Calculated properties

Task: estimate the DFT (r2SCAN) result for rhombohedral AlTlSSe (R3m) (under biaxial strain of +0.75% in the (0001) plane).
Answer: cell volume per atom 23 A^3/atom

Q: What does DFT-PBEsol give for CuInSSe (Cc)?
A: The cell volume per atom is 22 A^3/atom.

Q: What does PBE+D3(BJ) give for hexagonal WTaS₂Se₂ (P6̄m2) (under biaxial strain of +1.5% in the (0001) plane)?
A: The cell volume per atom is 20 A^3/atom.

Q: What does DFT-PBEsol give for cubic Cu₃Ag₂Se₄ (P4̄3m) (under biaxial strain of -1.6% in the (001) plane)?
A: The cell volume per atom is 21 A^3/atom.

Q: What does DFT-PBE give for monoclinic V₆O₁₃ (C2/m) (under biaxial strain of -0.5% in the (001) plane)?
A: The cell volume per atom is 12 A^3/atom.
In experiments on unstrained V6O13 (C2/m), the volume is 11.49 Å³/atom (diffraction).

Q: What does BLYP give for hexagonal MoTaN₂ (P6̄m2) (under 6 GPa)?
A: The cell volume per atom is 11 A^3/atom.

Q: What does WC give for orthorhombic MoVGeSi₃ (Amm2)?
A: The cell volume per atom is 13 A^3/atom.

Task: estimate the DFT-PBEsol result for rhombohedral ordered In₀.₈Ga₀.₂P (R3m).
Answer: cell volume per atom 24 A^3/atom

Q: What does PET-OMat-S (machine-learned potential) give for Al3AsSb2 (Imm2) (+1.6% biaxial strain in the (001) plane)?
A: The cell volume per atom is 28 A^3/atom.

Q: What does SevenNet-l3i5+D3(BJ) (machine-learned potential) give for trigonal AlCu₂ScO₄ (P3̄m1)?
A: The cell volume per atom is 11 A^3/atom.

Task: estimate the DFT (LDA) result for trigonal Bi₅SbSe₆ (P3m1).
Answer: cell volume per atom 28 A^3/atom

Task: estimate the PET-OMat-S (machine-learned potential) result for alpha-cristobalite SiO₂ (under 3 GPa).
Answer: cell volume per atom 13 A^3/atom
When SiO2 (P41212) at ambient pressure is measured, the volume is 14.36 Å³/atom (301 K, diffraction).